{"compound": "Li2PtZn intermetallic", "space_group": "P4/mmm, no. 123", "method": "DFT-r2SCAN", "density of states within about 0.2 eV of the Fermi level [states/eV per atom]": 0.350}
{"compound": "Fe2CoNi", "space_group": "P3m1", "method": "DFT (LDA)", "density of states within about 0.2 eV of the Fermi level [states/eV per atom]": 1.762, "mean Fermi velocity [10⁵ m/s]": 2.133}
{"compound": "copper scandium oxide (CuScO2)", "space_group": "P4/mmm, no. 123", "method": "PBE+D3(BJ)", "density of states within about 0.2 eV of the Fermi level [states/eV per atom]": 0.303, "mean Fermi velocity [10⁵ m/s]": 5.168}
{"compound": "AuZn3 intermetallic", "space_group": "Pm-3m, no. 221", "method": "LDA (VWN)", "remark": "doubtful", "density of states within about 0.2 eV of the Fermi level [states/eV per atom]": 0.275}
{"compound": "AsTe", "space_group": "Fm-3m", "method": "revTPSS", "density of states within about 0.2 eV of the Fermi level [states/eV per atom]": 0.525, "mean Fermi velocity [10⁵ m/s]": 15.19}
{"compound": "AgPd", "space_group": "P3m1", "system": "+1.2% biaxial strain in the (11-20) plane", "method": "AM05", "density of states within about 0.2 eV of the Fermi level [states/eV per atom]": 0.710, "mean Fermi velocity [10⁵ m/s]": 4.447, "energy relative to the unstrained cell [meV/atom]": 3.280, "mean in-plane stress, positive in tension [GPa]": 2.746}
{"compound": "SeSnTe", "space_group": "P6_3mc, no. 186", "system": "pressure: 1.5 GPa", "method": "PBE+D3(BJ)", "density of states within about 0.2 eV of the Fermi level [states/eV per atom]": 0.568}
{"compound": "Nb2RuFe intermetallic", "space_group": "P4/mmm, no. 123", "method": "DFT-PBE", "density of states within about 0.2 eV of the Fermi level [states/eV per atom]": 0.836, "mean Fermi velocity [10⁵ m/s]": 3.203, "spin polarisation near the Fermi level [%]": 32.75, "largest spin moment on one atom [μB]": 1.665}
{"compound": "CoNiCu intermetallic", "space_group": "I4mm, no. 107", "system": "+2% isotropic strain within the (100) plane", "method": "revPBE", "density of states within about 0.2 eV of the Fermi level [states/eV per atom]": 0.868, "mean Fermi velocity [10⁵ m/s]": 3.238, "spin polarisation near the Fermi level [%]": -64.51, "largest spin moment on one atom [μB]": 1.717}
{"compound": "strontium ruthenium niobium oxide (Sr2RuNbO6)", "space_group": "I4/m, no. 87", "system": "+0.75% isotropic strain within the (001) plane", "method": "DFT-r2SCAN", "density of states within about 0.2 eV of the Fermi level [states/eV per atom]": 0.295, "spin polarisation near the Fermi level [%]": -99.86, "largest spin moment on one atom [μB]": 0.622}
{"compound": "Bi2GeS4", "space_group": "R-3m, no. 166", "system": "at the lattice parameters of GeBi2Se4", "method": "rev-vdW-DF2", "density of states within about 0.2 eV of the Fermi level [states/eV per atom]": 0.704}
{"compound": "AlGaNSb", "space_group": "Pmm2, no. 25", "method": "SCAN", "remark": "doubtful", "density of states within about 0.2 eV of the Fermi level [states/eV per atom]": 0.284}
{"compound": "Au", "space_group": "Fm-3m", "method": "DFT-PBE", "density of states within about 0.2 eV of the Fermi level [states/eV per atom]": 0.291, "mean Fermi velocity [10⁵ m/s]": 13.31}
{"compound": "CSi4Sn3", "space_group": "Pm, no. 6", "system": "under uniaxial strain of +2% in the [010] direction", "method": "DFT (LDA)", "density of states within about 0.2 eV of the Fermi level [states/eV per atom]": 0.137, "energy relative to the unstrained cell [meV/atom]": 2.138, "uniaxial stress, positive in tension [GPa]": 1.582}
{"compound": "theta-tantalum nitride", "system": "+1.5% isotropic strain within the (0001) plane", "method": "DFT-r2SCAN", "density of states within about 0.2 eV of the Fermi level [states/eV per atom]": 0.029, "energy relative to the unstrained cell [meV/atom]": 12.02, "mean in-plane stress, positive in tension [GPa]": 11.80}
{"compound": "platinum nickel silicide (PtNiSi2)", "space_group": "Pmc2_1, no. 26", "system": "pressure: 5 GPa", "method": "DFT-r2SCAN", "density of states within about 0.2 eV of the Fermi level [states/eV per atom]": 0.211}
{"compound": "gallium arsenide (GaAs)", "space_group": "P6_3/mmc, no. 194", "method": "WC", "density of states within about 0.2 eV of the Fermi level [states/eV per atom]": 0.460, "mean Fermi velocity [10⁵ m/s]": 8.106}
{"compound": "hafnium niobium nitride (HfNbN2)", "space_group": "P4/mmm, no. 123", "method": "DFT-PBEsol", "density of states within about 0.2 eV of the Fermi level [states/eV per atom]": 0.440, "mean Fermi velocity [10⁵ m/s]": 8.397}
{"compound": "scandium nickel oxide (ScNiO3)", "space_group": "P4mm, no. 99", "system": "at the lattice parameters of ScFeO3", "method": "DFT-PBEsol", "remark": "doubtful", "density of states within about 0.2 eV of the Fermi level [states/eV per atom]": 0.366, "spin polarisation near the Fermi level [%]": -20.85}
{"compound": "V2HfCN2", "space_group": "I4/mmm", "method": "DFT-PBEsol", "density of states within about 0.2 eV of the Fermi level [states/eV per atom]": 0.709, "shear modulus (Hill average) [GPa]": 147.9, "Young's modulus (Hill average) [GPa]": 379.8, "elastic constant C11 [GPa]": 489.9, "elastic constant C12 [GPa]": 220.7, "elastic constant C13 [GPa]": 118.7}
{"compound": "vanadium molybdenum nitride (VMoN2)", "space_group": "Pmm2, no. 25", "method": "DFT-PBEsol", "density of states within about 0.2 eV of the Fermi level [states/eV per atom]": 0.459}
{"compound": "PtPb", "space_group": "P63/mmc", "system": "-0.5% biaxial strain in the (10-10) plane", "method": "DFT-PBEsol", "density of states within about 0.2 eV of the Fermi level [states/eV per atom]": 0.475, "mean Fermi velocity [10⁵ m/s]": 8.112, "energy relative to the unstrained cell [meV/atom]": 0.652, "mean in-plane stress, positive in tension [GPa]": -0.838}
{"compound": "AgCu5Sn2 intermetallic", "space_group": "Pm, no. 6", "method": "DFT-PBE", "density of states within about 0.2 eV of the Fermi level [states/eV per atom]": 0.264}
{"compound": "1T-iridium ditelluride", "system": "under uniaxial strain of +2.25% in the [11-20] direction", "method": "DFT-PBE", "density of states within about 0.2 eV of the Fermi level [states/eV per atom]": 0.582, "mean Fermi velocity [10⁵ m/s]": 5.744}
{"compound": "iridium platinum palladium silicide (IrPt2PdSi4)", "space_group": "Pm, no. 6", "method": "DFT-PBE", "density of states within about 0.2 eV of the Fermi level [states/eV per atom]": 0.245}
{"compound": "B2 cobalt aluminide", "system": "pressure: 15 GPa", "method": "revPBE", "density of states within about 0.2 eV of the Fermi level [states/eV per atom]": 0.391, "mean Fermi velocity [10⁵ m/s]": 3.314}
{"compound": "CrNbO4", "space_group": "Cmmm", "method": "DFT-PBEsol", "density of states within about 0.2 eV of the Fermi level [states/eV per atom]": 0.173, "spin polarisation near the Fermi level [%]": 92.98, "largest spin moment on one atom [μB]": 2.914}
{"compound": "ordered Zr0.5Ti0.5Si", "space_group": "P2_1/m, no. 11", "method": "DFT (LDA)", "density of states within about 0.2 eV of the Fermi level [states/eV per atom]": 0.300}
{"compound": "RuNiGaAl", "space_group": "P4mm", "system": "-2% biaxial strain in the (001) plane", "method": "DFT-r2SCAN", "density of states within about 0.2 eV of the Fermi level [states/eV per atom]": 0.335, "mean Fermi velocity [10⁵ m/s]": 5.510}
{"compound": "Ag4CuAl5 intermetallic", "space_group": "P-6m2, no. 187", "system": "pressure: 4.5 GPa", "method": "DFT-PBE", "density of states within about 0.2 eV of the Fermi level [states/eV per atom]": 0.246}
{"compound": "monoclinic sodium nickel oxide", "system": "-3.6% equibiaxial strain in (001), other strain components zero", "experiment": "unstrained NaNiO2 (monoclinic Jahn-Teller distorted layered structure, C2/m): ordered moment 1 μB (powder, for Ni, neutron diffraction)", "method": "DFT (LDA)", "density of states within about 0.2 eV of the Fermi level [states/eV per atom]": 0.306, "mean Fermi velocity [10⁵ m/s]": 1.424, "spin polarisation near the Fermi level [%]": 79.89, "largest spin moment on one atom [μB]": 0.691}
{"compound": "TaP", "space_group": "P-6m2", "method": "DFT-PBE", "density of states within about 0.2 eV of the Fermi level [states/eV per atom]": 0.151, "mean Fermi velocity [10⁵ m/s]": 4.094}